DFT results

According to HSEsol, intermetallic CsNa₂Bi (R3̄m, rhombohedral) has a calculated largest Eg near the Fermi energy of 0.307 eV and a calculated energy gap between occupied and unoccupied states of 0.307 eV.

According to HISS+SOC, cesium-site potassium (site 1 of 3) in intermetallic Cs₃RbAg₂Bi₂ (Pm, monoclinic) (5.56% K-doped) has a calculated largest Eg near the Fermi energy of 1.156 eV and a calculated energy gap between occupied and unoccupied states of 1.156 eV.

According to DFT (r2SCAN), phosphorus-site nitrogen (site 1 of 8) in indium aluminum phosphide In₅Al₃P₈ (Cm, monoclinic) (1-in-16 replacement) has a calculated largest Eg near the Fermi energy of 0.789 eV and a calculated energy gap between occupied and unoccupied states of 0.789 eV.

According to WC, GaAlBP₃ (P3m1, trigonal) has a calculated largest Eg near the Fermi energy of 0.875 eV and a calculated energy gap between occupied and unoccupied states of 0.875 eV.

At the DFT (r2SCAN) level, silver-site ruthenium (site 2 of 2) in Ag₂ZnSiO₄ (Pc, monoclinic) (25% Ru-doped) shows a calculated largest Eg near the Fermi energy of 0.899 eV and a calculated energy gap between occupied and unoccupied states of 0.899 eV.

According to EV93, Zr substituting for Ti in Sr3TiO5 (I4/mcm) (1 in 4) has a calculated largest Eg near the Fermi energy of 3.358 eV and a calculated energy gap between occupied and unoccupied states of 3.358 eV.

According to TM, Y3GaS6 (Cmc21) has a calculated largest Eg near the Fermi energy of 2.190 eV and a calculated energy gap between occupied and unoccupied states of 2.190 eV. In experiments on it, the band gap is 2.88 eV (powder, optical absorption edge).

At the BEEF-vdW level, a neutral oxygen vacancy defect (site 2 of 8) in magnesium zinc oxide Mg₇ZnO₈ (Cm, monoclinic) (32-atom simulation cell) shows a calculated largest Eg near the Fermi energy of 2.076 eV and a calculated energy gap between occupied and unoccupied states of 2.076 eV.

According to DFT (LDA), a neutral gallium-on-indium antisite defect (next to 1 Ga, 2 Se and 1 Te) in a sheet of In₂Ga₄Te₅Se (36-atom simulation cell) has a calculated largest Eg near the Fermi energy of 1.380 eV and a calculated energy gap between occupied and unoccupied states of 1.380 eV.

At the DFT (PBEsol) level, a neutral silicon vacancy defect (next to 3 C) in Si₄C₃Ge (Pmc2₁, orthorhombic) (32-atom simulation cell) shows a calculated largest Eg near the Fermi energy of 0.366 eV and a calculated energy gap between occupied and unoccupied states of 0.000 eV.

According to HSEsol, a neutral lead-on-tin antisite defect in a sheet of lead tin selenide PbSnSe₂ (36-atom simulation cell) has a calculated largest Eg near the Fermi energy of 1.221 eV and a calculated energy gap between occupied and unoccupied states of 1.221 eV.

According to DFT (LDA), a neutral antimony vacancy defect (site 2 of 3) in ScSb₃Se₆ (Cm, monoclinic) (30-atom simulation cell) has a calculated largest Eg near the Fermi energy of 0.479 eV and a calculated energy gap between occupied and unoccupied states of 0.000 eV.

According to hybrid DFT (HSE06), a neutral aluminum vacancy defect (site 2 of 2) in AlBAs₂ (R3m, rhombohedral) (72-atom simulation cell) has a calculated largest Eg near the Fermi energy of 0.795 eV and a calculated energy gap between occupied and unoccupied states of 0.000 eV.

At the AM05 level, Al₅P₃As₂ (Cm, monoclinic) shows a calculated largest Eg near the Fermi energy of 1.401 eV and a calculated energy gap between occupied and unoccupied states of 1.401 eV.

At the HSE12s level, oxygen-site sulfur (site 4 of 6) in calcium lanthanum ruthenium oxide Ca₂LaRuO₆ (Pc, monoclinic) (1-in-24 replacement) (remark: not the ground state) shows a calculated largest Eg near the Fermi energy of 2.605 eV, a calculated energy gap between occupied and unoccupied states of 2.605 eV, a net spin magnetization integrated over the cell of 12 Bohr magnetons and a maximum local spin moment of 1.985 Bohr magnetons.

At the DFT (r2SCAN) level, tungsten-site copper in tungsten oxide WO₃ (Pm3̄m, cubic) (6.25% Cu-doped) (remark: doubtful) shows a calculated largest Eg near the Fermi energy of 0.480 eV. In experiments on undoped WO3 (phase not stated), the band gap is 2.8 eV (orthorhombic).